Simulation summary

Crystal, Symmetry, System, Theory, Remark, Result, measured
trigonal MgCuSi, P31m, "neutral Cu-on-Si antisite defect (next to 6 Cu and 3 Mg), 27-atom host supercell", r²SCAN, -, "near-Fermi-level density of states (DOS, window half-width ≈ 0.4 eV) 0.343 states/eV per atom", -
Cd2HgS2Te, I-4m2, "Bi substituting for Te, 1 in 5", PBEsol, "doubtful: the moment doesn't fit the electron count, so bands are partly filled on this k-mesh", net spin magnetic moment per cell 1.248 Bohr magnetons; maximum local spin moment 0.283 Bohr magnetons, -
orthorhombic Ba3SiO, Imma, "substitutional P on the O site, 1 in every 6 substituted", AM05, -, calculated energy of the lowest unoccupied state relative to the highest occupied state 0.000 eV, -
trigonal Sr3ZrFe2O9, P-3m1, "substitutional Rh on the Fe site, 1 in every 6 substituted", HSE06, -, net spin magnetic moment per cell 19 Bohr magnetons; maximum local spin moment 3.912 Bohr magnetons, -
Hf5Cu3, P4/mmm, "neutral Hf vacancy (site 3 of 3), 32-atom cell", r²SCAN, -, "near-Fermi-level density of states (DOS, window half-width ≈ 0.4 eV) 0.894 states/eV per atom", -
rhombohedral strontium hexafluorogermanate(11-20) surface, R-3m, slab thickness = 10.7 Å, HSE06, -, calculated energy band gap 8.27 eV, -
cubic Y3AlN, Pm-3m, -, r²SCAN, -, "near-Fermi-level density of states (DOS, window half-width ≈ 0.4 eV) 0.380 states/eV per atom", -
tetragonal YCuP, I41md, -, r2SCAN+SOC, -, mean atomic volume 17.5 Å³/atom, -
orthorhombic tin selenide, Pnma, "nanosheet, 3L", LDA, -, VBM depth below vacuum 4.78 eV, "SnSe (orthorhombic (GeS-type, Pnma)): ionisation energy 4.92 eV ((100) face, XPS secondary cut-off)"
weissbergite (thallium antimony sulfide), P-1, "(100) slab, slab thickness = 8.6 Å", PBEsol, -, CBM depth below vacuum 3.93 eV, -
orthorhombic Al2GeO5, Cmcm, -, sX-LDA, -, calculated E_g (direct) 5.895 eV, -
orthorhombic aluminum titanate, Cmc21, "substitutional Si on the Al site (site 1 of 2), 1 in every 12 substituted", PBEsol, -, net spin magnetic moment per cell 1 Bohr magnetons; maximum local spin moment 0.293 Bohr magnetons, -
tetragonal U4Ir4TlIn, P4/m, -, PBEsol, -, mean atomic volume 20.1 Å³/atom, -
triclinic Lu4Zr3O12, P1, -, HSE06, -, calculated largest energy gap near the Fermi level 6.007 eV; calculated energy of the lowest unoccupied state relative to the highest occupied state 6.007 eV, -
trigonal Pt2In3, P-3m1, "substitutional Sn on the In site (11-fold site), 1 in every 18 substituted", mBEEF, doubtful: it includes the strain energy of another functional's geometry, substitution energy E_sub 0.25 eV, -
monoclinic Sn2PtS6, C2/m, -, r2SCAN+D3(BJ), -, mean atomic volume 21.6 Å³/atom, -
perovskite YGaO3, -, "substitutional C on the O site (4-fold site), 1 in every 24 substituted", r2SCAN+D3(BJ), -, net spin magnetic moment per cell 2 Bohr magnetons; maximum local spin moment 1.091 Bohr magnetons, -
monoclinic Sr2Pb4TeSe5, C2, -, r²SCAN, -, hole effective mass (harmonic mean over directions) 0.256 m_e; SrPb2Te3–SrPb2Se3 mixing energy (Immm endmembers as reference) 10.26 meV/atom, -
rhombohedral Hf6SnC(11-20) surface, R-3, slab thickness = 8.5 Å, r²SCAN, -, "near-Fermi-level density of states (DOS, window half-width ≈ 0.2 eV) 0.846 states/eV per atom", -
tetragonal Ba2GeBi5, I4mm, -, r²SCAN, -, lattice parameter a 7.090 Å; unit cell dimension c 10.92 Å, -
ReFeP, Pnma, -, LDA, doubtful: it includes the strain energy of another functional's geometry, formation energy -0.55 eV atom⁻¹, -
orthorhombic Pd8CuGe2(001) surface, Immm, slab thickness = 5.7 Å, r²SCAN, -, "near-Fermi-level density of states (DOS, window half-width ≈ 0.2 eV) 0.828 states/eV per atom", -
orthorhombic Pb4SSe2Te, Cmmm, "substitutional As on the Se site, 1 in every 8 substituted", r2SCAN-L, doubtful: it includes the strain energy of another functional's geometry, substitution energy E_sub 1.81 eV, -
triclinic Pb4Sn2Mg2Te3S5, P1, -, PET-OMAD-S (machine-learned potential), -, formation energy -0.57 eV atom⁻¹, -
Cd2Zn3S2Se3, R3m, "(11-20) surface, 4.0 Å film", r²SCAN, -, VBM depth below vacuum 6.14 eV, -
tetragonal Hf2Pd3Ag(110) surface, P4mm, slab thickness = 7.3 Å, HSE06, -, work function 4.13 eV, -
orthorhombic Fe2Co5Ge(100) surface, Pbam, slab thickness = 9.7 Å, MACE-MPA-0 (machine-learned potential), -, γ_surf 2.21 J m⁻², -
tetragonal La2Rh3CuGa4, P-4m2, "substitutional In on the Ga site (site 2 of 3), 1 in every 16 substituted", PBEsol, -, "near-Fermi-level density of states (DOS, window half-width ≈ 0.4 eV) 0.688 states/eV per atom", -
La3Pt4Zn4, C2/m, "Cd substituting for Zn, 1 in 12", HSEsol, -, "near-Fermi-level density of states (DOS, window half-width ≈ 0.4 eV) 0.428 states/eV per atom", -
orthorhombic Mg3IrCu, Cmcm, -, PET-OMat-S (machine-learned potential), without LO-TO splitting, highest Γ-point phonon frequency 307 1/cm, -
U2SbN2, I4/mmm, "(101) surface, 10.9 Å film", LDA, -, calculated energy band gap 0.00 eV, -
hexagonal manganese, P63/mmc, "neutral Mn self-interstitial, 36-atom host supercell", r2SCAN+rVV10, -, "near-Fermi-level density of states (DOS, window half-width ≈ 0.4 eV) 1.167 states/eV per atom", -